Calculated properties

* MgNiMn₃O₈ (magnesium nickel manganese oxide) (space group #166): r²SCAN+U (remark: without LO-TO splitting) top optical phonon 624 cm⁻¹
* Ag₂RuF₈ (silver ruthenium fluoride) (space group #12): r²SCAN (remark: without LO-TO splitting) top optical phonon 642 cm⁻¹
* intermetallic DyCoSn₂ (space group #2): r²SCAN (remark: without LO-TO splitting) top optical phonon 261 cm⁻¹
* Sc₂(CN₂)₃ (space group #12): r²SCAN (remark: without LO-TO splitting) top optical phonon 2102 cm⁻¹
* Ag₃MnS₄ (silver manganese sulfide) (space group #121): r²SCAN (remark: without LO-TO splitting) top optical phonon 387 cm⁻¹
* V2P (space group Pnma): r²SCAN (remark: without LO-TO splitting) top optical phonon 508 cm⁻¹
* Sr2DyMoO6 (space group P21/c): r²SCAN+U (remark: without LO-TO splitting) top optical phonon 783 cm⁻¹
* HgAs₂ (mercury arsenide) (space group #164): r²SCAN+rVV10 (remark: without LO-TO splitting) top optical phonon 311 cm⁻¹
* InAsO₄ (space group #63): r²SCAN (remark: without LO-TO splitting) top optical phonon 904 cm⁻¹
* Ruddlesden-Popper Ba₂PbO₄ (space group #139): r²SCAN (remark: has imaginary modes; without LO-TO splitting) top optical phonon 557 cm⁻¹
* B2 PdCu (space group #221): r²SCAN (remark: without LO-TO splitting) top optical phonon 214 cm⁻¹
* Al₂Se₅ (aluminum selenide) (space group #12): r²SCAN+rVV10 (remark: has imaginary modes; without LO-TO splitting) top optical phonon 457 cm⁻¹
* PbVO3Cl (space group Pnma): r²SCAN+rVV10 (remark: without LO-TO splitting) top optical phonon 994 cm⁻¹
* MgTi₂O₅ (magnesium titanium oxide) (space group #15): r²SCAN (remark: without LO-TO splitting) top optical phonon 785 cm⁻¹ [experiment: MgTi2O5 (Cmcm): highest zone-centre phonon = 784 cm⁻¹ (at room temperature, by Raman spectroscopy, on a powder)]
* MnMoF₆ (manganese molybdenum fluoride) (space group #2): r²SCAN+U (remark: without LO-TO splitting) top optical phonon 621 cm⁻¹
* B1 HfC: r²SCAN (remark: without LO-TO splitting) top optical phonon 421 cm⁻¹
* jeppeite (K₂Ti₆O₁₃): r²SCAN (remark: without LO-TO splitting) top optical phonon 918 cm⁻¹
* BiAl₂S₄ (bismuth aluminum sulfide) (space group #126): r²SCAN (remark: without LO-TO splitting) top optical phonon 528 cm⁻¹
* NaMnF₄ (sodium manganese fluoride) (space group #14): r²SCAN+U (remark: without LO-TO splitting) top optical phonon 617 cm⁻¹
* CsTl₂MnCl₅ (cesium thallium manganese chloride) (space group #140): r²SCAN+U+rVV10 (remark: without LO-TO splitting) top optical phonon 302 cm⁻¹
* CsNH₂SO₃ (space group #62): r²SCAN (remark: has imaginary modes; without LO-TO splitting) top optical phonon 3491 cm⁻¹
* LaScS₃ (lanthanum scandium sulfide) (space group #62): r²SCAN (remark: without LO-TO splitting) top optical phonon 394 cm⁻¹
* Li₂PtO₃ (lithium platinum oxide) (space group #12): r²SCAN (remark: without LO-TO splitting) top optical phonon 606 cm⁻¹
* Ca₂VF₈ (calcium vanadium fluoride) (space group #12): r²SCAN+U (remark: has imaginary modes; without LO-TO splitting) top optical phonon 681 cm⁻¹